When TiCu2Al in F-43m (with the lattice vectors of TiCu2Ga) is calculated with HISS, the average DOS within approximately ±0.2 eV of the Fermi level is 0.421 states/eV per atom and the avg. Fermi velocity vF is 4.853 10⁵ m/s. When Pd2Si3 in P63/mmc is calculated with PBEsol, the average DOS within approximately ±0.2 eV of the Fermi level is 0.271 states/eV per atom. When CoPt8 in I4/mmm (P = 5 GPa) is calculated with PET-OMat-S (machine-learned potential) (remark: without LO-TO splitting), the highest optical phonon frequency at Γ is 181 cm-1. When MgSnF6 in Fm-3m is calculated with r2SCAN, the density is 3.492 g/cc, the average nearest-neighbor distance ⟨dNN⟩ is 1.965 Å, the unit cell dimension a is 7.878 Å and the mean bond length between the Sn site and its 6 nearest neighbours is 1.964 Å. We ran SevenNet-l3i5+D3(BJ) (machine-learned potential) on chalcopyrite MgSiAs2 in I-42d (+3% biaxial strain in the (001) plane) and found that its frequency of the lowest Γ-point optical mode (negative values denote imaginary frequencies) is 73.82 cm-1. When SrLa2SnO6 in R-3 is calculated with PBEsol, the V/N is 15.5 Å3/atom. When TeAsCl in P3m1 is calculated with HSE06+D3, the frequency of the lowest Γ-point optical mode (negative values denote imaginary frequencies) is 87.45 cm-1. We ran PBEsol on zinc aluminate spinel in Fd-3m (-0.75% [111] uniaxial strain) (remark: without LO-TO splitting) and found that its highest optical phonon frequency at Γ is 755 cm-1. Experimentally, unstrained ZnAl2O4 (Fd-3m) has a highest zone-centre phonon of 758 cm⁻¹ (single crystal, Raman).